Computed values

Task: estimate the GGA-PBEsol result for a tetragonal CoThSi3(100) slab [I4mm, tetragonal] (8.3 Å film).
Answer: vacuum work function 3.93 eV

Task: estimate the PW91 result for rhombohedral AlBN2 [R3m, rhombohedral].
Answer: calculated E_g 3.19 eV

Q: What does GLLB-SC give for monoclinic ordered Cd0.25Zn0.75S0.75Te0.125Se0.125 [Pm, monoclinic]?
A: The effective mass of electrons is 0.18 mₑ.

Task: estimate the SevenNet-l3i5+D3(BJ) (machine-learned potential) result for CuGaPCl [R3m].
Answer: V/N 19.6 A^3/atom

Q: What does PET-OMat-S (machine-learned potential) give for tetragonal Re2WO9 [P4/mmm, tetragonal]?
A: The shear modulus (VRH average) is 127.4 GPa, the Young's modulus (Voigt–Reuss–Hill average) is 322.9 GPa, the elastic modulus C11 is 603.7 GPa, the elastic modulus C12 is 38.93 GPa, the elastic modulus C13 is 46.91 GPa and the elastic modulus C33 is 607.3 GPa.

Task: estimate the vdW-DF-C09 result for bromine on the sulfur site in rhombohedral ordered Mg0.5Cd0.5S0.5Se0.5 [R3m, rhombohedral] (1 in 7) (remark: doubtful: it includes the strain energy of another functional's geometry).
Answer: substitution energy 1.00 eV

Q: What does DFT-LDA give for monoclinic ordered Cd0.2Zn0.8Te0.1S0.5Se0.4 [Pm, monoclinic]?
A: The V/N is 21.7 A^3/atom.

Q: What does GGA-PBE give for a tetragonal SnTiSr2O6(100) slab [I4/m, tetragonal] (5.6 Å film)?
A: The electron affinity is 2.41 eV.

Task: estimate the MACE-MPA-0 (machine-learned potential) result for tetragonal ordered Hf0.75Zr0.25O2 [I-42m, tetragonal].
Answer: ΔE_f -3.64 eV per atom

Task: estimate the r2SCAN meta-GGA result for orthorhombic ordered Ge0.5Si0.5O2 [C2221, orthorhombic].
Answer: direction-averaged hole mass m_h (harmonic mean) 2.580 mₑ

Q: What does rev-vdW-DF2 give for a sheet of 3R-WS2 [R3m] (2 layers) (remark: doubtful)?
A: The ionization energy is 5.57 eV.
In experiments on WS2 (R3m), the ionisation energy is 5.74 eV (film, 1 layer).

Task: estimate the MACE-MPA-0 (machine-learned potential) result for Mg6SnZnO8 [C2/m].
Answer: shear modulus (VRH average) 65.56 GPa, Young's modulus (Voigt–Reuss–Hill average) 169.9 GPa and Hill-averaged Poisson ratio 0.296

Q: What does GGA-PBE give for the (100) surface of Na2La2Sb2O [Imm2] (9.4 Å film)?
A: The surface formation energy is 0.52 J m-2.

Task: estimate the WC result for a cubic Ag2O(111) slab [Pn-3m, cubic] (10.9 Å film).
Answer: electron affinity 4.62 eV

Task: estimate the SevenNet-0+D3(BJ) (machine-learned potential) result for sulfur on the nitrogen site (next to 3 Ge and 1 Zn) in rhombohedral ZnGeN2 [R3m, rhombohedral] (1 in 14).
Answer: substitution energy 0.41 eV

Q: What does GGA-PBEsol give for a trigonal Ge3Si2C3(11-20) slab [P3m1, trigonal] (8.2 Å film)?
A: The vacuum work function is 4.64 eV.